Calculated properties

M'-type YTaO4, (001)-plane biaxial strain: -0.75%
functional: PBEsol
effective mass of electrons: 1.70 m₀

InSe, 2D sheet, +1.6% in-plane uniaxial strain perpendicular to the shortest lattice vector
functional: SevenNet-0 (machine-learned potential)
energy difference ΔE with respect to the unstrained lattice: 0.972 meV per atom
uniaxial stress as force per unit width (positive for tension): 0.549 N/m

cubic Rb2SnI6
functional: r²SCAN
mean atomic volume: 44.5 Å^3/atom
experiment: volume = 43.36 Å³/atom (diffraction)

AgIn2Sn2 (I4/mmm, #139), +2% [110] uniaxial strain
functional: PBE+D3(BJ)
density of states within about 0.2 eV of the Fermi energy: 0.431 states/eV per atom

Cs3AgO (P63/mmc)
functional: PBEsol
ΔHf: -0.61 eV atom⁻¹

IrAl2 (P4/mmm, #123), (001)-plane biaxial strain: +1%
functional: PBE
strain perpendicular to the (001) plane: -0.394 %

TaCoAl2 (Fmmm), +1.6% uniaxial strain along [010]
functional: PET-OMat-S (machine-learned potential)
mean atomic volume: 14.9 Å^3/atom

In4NP3 (R3m), -3% uniaxial strain along [1-100]
functional: GFN1-xTB (tight binding)
mean atomic volume: 24.1 Å^3/atom

Ta3CoPt2Al3 (P-62c)
functional: PBE
ΔHf: -0.56 eV atom⁻¹

HfFe2 (Fd-3m, #227)
functional: r²SCAN
magnetic moment per atom: 1.22 μ_B/atom
experiment: saturation moment per atom = 0.973 μB (MgCu2 type)

Na2Au2SeTe (P4mm, #99)
functional: HSE06
calculated VBM–CBM gap: 0.18 eV

K2TaNbO6 (P4mm)
functional: PBEsol
orientationally averaged effective hole mass (harmonic average): 1.519 m₀

AuBiSn2 (P-3m1)
functional: WC
ΔHf: -0.02 eV atom⁻¹

SnSi3C2Ge2 (P3m1, #156), (0001)-plane biaxial strain: +1%
functional: GFN1-xTB (tight binding)
density of states within about 0.4 eV of the Fermi energy: 0.109 states/eV per atom
energy difference ΔE with respect to the unstrained lattice: 1.955 meV per atom
direction-averaged in-plane stress σip (positive for tension): 1.810 GPa

ordered GaP0.5As0.5 (R3m, #160)
functional: r²SCAN
remark: doubtful: it includes the strain energy of another functional's geometry
ΔHf: -0.47 eV atom⁻¹

BaSrHf2O6 (P4/mmm, #123)
functional: PBEsol
mean atomic volume: 14.1 Å^3/atom

LaPd2P2 (I4/mmm, #139)
functional: rev-vdW-DF2
density of states within about 0.2 eV of the Fermi energy: 0.287 states/eV per atom

HfNiSi4 (R-3m, #166)
functional: r²SCAN
remark: doubtful: it includes the strain energy of another functional's geometry
ΔHf: -0.34 eV atom⁻¹

wurtzite AlSb (P6_3mc, #186), (0001)-plane biaxial strain: -1.5%
functional: PET-OMAD-S (machine-learned potential)
energy difference ΔE with respect to the unstrained lattice: 4.411 meV per atom
direction-averaged in-plane stress σip (positive for tension): -1.665 GPa

Hf5CN4 (R-3m, #166)
functional: PET-OMat-S (machine-learned potential)
remark: without LO-TO splitting
top zone-centre optical mode: 605 cm^-1

ZrVMoSi6 (P2), -0.8% biaxial strain in the (001) plane
functional: PBEsol
lattice constant a: 4.662 angstrom
b-axis length: 6.446 angstrom
lattice constant c: 4.728 angstrom
crystal density: 5.431 g/cc
mean NN distance: 2.503 angstrom
minimum first-shell coordination distance d_min of Mo: 2.521 angstrom

ordered In0.25Ga0.75N (Pm, #6)
functional: PBE
remark: doubtful
mean high-frequency relative permittivity: 6.889
long-wavelength refractive index n∞ averaged over polarisation directions: 2.625

Ta3MoS8 (Immm, #71), P = 20 GPa
functional: PBEsol
density of states within about 0.4 eV of the Fermi energy: 0.484 states/eV per atom

ordered Sn0.5Ge0.5S2, 2D sheet
functional: PBE
ΔHf: -0.29 eV atom⁻¹